Computed values

r2SCAN+U run on infinite-layer SrFeO2 (space group P4/mmm) finished: volume = 14 Å³/atom; vs observed: volume = 13.84 Å³/atom (diffraction)
DFT-r2SCAN run on CsNaCaI3Br (space group Cmc21) finished: volume = 41 Å³/atom
HSE06+D3 run on CdBrCl (space group R3m) finished: volume = 26 Å³/atom
rev-vdW-DF2 run on SrWON2 (space group Amm2) finished: volume = 13 Å³/atom